{"formula": "Fe3Co5", "sg": "Pm, monoclinic", "xc": "WC", "magnetic moment [μ_B/atom]": 1.97}
{"formula": "SrFe2HfO6", "sg": "P4/mmm, tetragonal", "xc": "LDA", "magnetic moment [μ_B/atom]": 0.31}
{"formula": "Fe3Sn", "sg": "Pm-3m", "xc": "PW91", "magnetic moment [μ_B/atom]": 1.72, "measured": "Fe3Sn (P63/mmc): saturation moment per atom = 1.7 μB (single crystal, 2 K, SQUID magnetometry)"}
{"formula": "MnFePt", "sg": "I4mm, tetragonal", "xc": "vdW-DF-cx", "magnetic moment [μ_B/atom]": 0.00}
{"formula": "VPtSi", "sg": "F-43m, cubic", "case": "at a pressure of 16 GPa", "xc": "PBE", "magnetic moment [μ_B/atom]": 0.33}
{"formula": "PrPt4In", "sg": "F-43m, cubic", "case": "(001) in-plane biaxial strain of +0.5%", "xc": "PBEsol", "magnetic moment [μ_B/atom]": 0.33}
{"formula": "V3MoO6", "sg": "R3, rhombohedral", "case": "biaxially strained by +2.4% in the (0001) plane, cell otherwise fixed", "xc": "r2SCAN", "remark": "doubtful: the cells may be in different spin or electronic states, so their differences needn't come from the stated change", "magnetic moment [μ_B/atom]": 0.61}
{"formula": "Co10NiCu", "sg": "P3m1", "xc": "PBE", "remark": "doubtful", "magnetic moment [μ_B/atom]": 1.44}
{"formula": "IrCo", "sg": "R-3m, rhombohedral", "case": "+3.6% strain applied along the [11-20] axis", "xc": "LDA", "magnetic moment [μ_B/atom]": 0.00}
{"formula": "EuPd2Si", "sg": "Pnma, orthorhombic", "xc": "PBE+U", "magnetic moment [μ_B/atom]": 1.77}
{"formula": "Cs4Fe3CoF12", "sg": "R-3m", "xc": "r2SCAN", "magnetic moment [μ_B/atom]": 0.48}
{"formula": "Li2FeV3O10", "sg": "Pm, monoclinic", "xc": "r2SCAN", "magnetic moment [μ_B/atom]": 0.31}